Calculated properties

ordered Ba0.5Ca0.5NbO3 (space group P4/mmm), +2.25% uniaxial strain parallel to [100] | PET-MAD-S 1.6 (machine-learned potential) | V/N: 13.4 Å³ per atom
stannic oxide (space group P3121), under an applied pressure of 5 GPa | PET-OMat-S (machine-learned potential) | V/N: 14.5 Å³ per atom; vs measured: SnO2 (P42/mnm) at ambient pressure: volume 11.92 Å³/atom (diffraction)